With GGA-PBEsol, we obtain for cubic double perovskite Cs2InSbBr6 (-2% isotropic strain within the (111) plane) a lattice constant a of 11.48 Å, a density of 4.320 g/cm³, a mean distance to the nearest neighbour of 3.044 Å, a shortest distance from In to its first shell of neighbours of 2.948 Å, a longest distance from In to its first shell of neighbours of 2.948 Å and a strain normal to the (111) plane of 3.228 %.
With rev-vdW-DF2, we obtain for SnBi4Te7 (P-3m1) a lattice constant a of 4.438 Å, a lattice constant c of 24.14 Å, a density of 7.454 g/cm³, a mean distance to the nearest neighbour of 3.125 Å, a shortest distance from Bi to its first shell of neighbours of 3.087 Å and a longest distance from Bi to its first shell of neighbours of 3.281 Å. Experiment gives it a = 4.4, c = 23.981 Å (powder, X-ray diffraction).
Calculations on W5Ir (Cmmm) (at 7.5 gigapascals) with GGA-PBEsol yield a lattice constant a of 3.234 Å, a lattice constant c of 4.360 Å, a density of 20.22 g/cm³, a mean distance to the nearest neighbour of 2.659 Å and a mean distance from the Ir site to its 14 nearest neighbours of 2.881 Å.
With GGA-PBE, we obtain for Tb2Co12P7 (P-6) a lattice constant a of 9.011 Å and a lattice constant c of 3.589 Å.
Calculations on Ba2ZnAsBi (Ima2) (+0.8% uniaxial strain along [100]) with GGA-PBE yield a lattice constant a of 6.985 Å, a lattice constant b of 7.150 Å, a lattice constant c of 14.03 Å, a density of 5.912 g/cm³, a mean distance to the nearest neighbour of 2.973 Å and a shortest distance from Bi to its first shell of neighbours of 2.911 Å.
Calculations on Ga2AlN3 (Cm) (+1.5% biaxial strain in the (001) plane) with GGA-PBE yield a lattice constant a of 11.91 Å, a lattice constant b of 3.235 Å, a lattice constant c of 7.494 Å, a density of 4.973 g/cm³, a mean distance to the nearest neighbour of 1.940 Å and a shortest distance from Al to its first shell of neighbours of 1.900 Å.
Calculations on WTi3CN3 (P3m1) with GGA-PBE yield a lattice constant a of 2.931 Å, a lattice constant c of 10.96 Å, a density of 7.765 g/cm³, a mean distance to the nearest neighbour of 2.136 Å, a shortest distance from C to its first shell of neighbours of 2.107 Å and a longest distance from C to its first shell of neighbours of 2.185 Å.
Calculations on BeCo2O3 (Imm2) (-3% biaxial strain in the (001) plane) with GGA-PBE yield a lattice constant a of 2.849 Å, a lattice constant b of 8.819 Å, a lattice constant c of 4.547 Å, a density of 5.084 g/cm³, a mean distance to the nearest neighbour of 1.737 Å and a shortest distance from O to its first shell of neighbours of 1.635 Å.
With GGA-PBEsol, we obtain for HfTa2C3 (Immm) (+2.25% isotropic strain within the (001) plane) a lattice constant a of 3.248 Å, a lattice constant b of 4.588 Å, a lattice constant c of 9.409 Å, a density of 13.65 g/cm³, a mean distance to the nearest neighbour of 2.252 Å and a shortest distance from Ta to its first shell of neighbours of 2.245 Å.
With PBE+D3(BJ), we obtain for SnO (Cmc21) a lattice constant a of 4.585 Å, a lattice constant b of 5.148 Å, a lattice constant c of 11.88 Å, a density of 6.384 g/cm³, a mean distance to the nearest neighbour of 2.168 Å and a shortest distance from Sn to another atom of 2.167 Å. Experiment gives it a = 5, b = 5.72, c = 11.12 Å (diffraction, on the paper's own axes). Experiment gives SnO (P4/nmm) a density of 6.45 g/cm³ (given as specific gravity).
With r²SCAN, we obtain for SnWO5 (I4mm) a lattice constant a of 5.298 Å, a lattice constant c of 9.294 Å, a density of 4.871 g/cm³ and a mean distance to the nearest neighbour of 1.860 Å.
Calculations on YTaO4 (P-4m2) (at 2.5 gigapascals) with GGA-PBEsol yield a lattice constant a of 3.544 Å, a lattice constant c of 5.301 Å, a density of 8.324 g/cm³, a mean distance to the nearest neighbour of 2.096 Å and a mean distance from the Y site to its 4 nearest neighbours of 2.169 Å. In experiments on YTaO4 (phase not stated) at ambient pressure, the density is 7.5 g/cm³ (Nb-activated phosphor).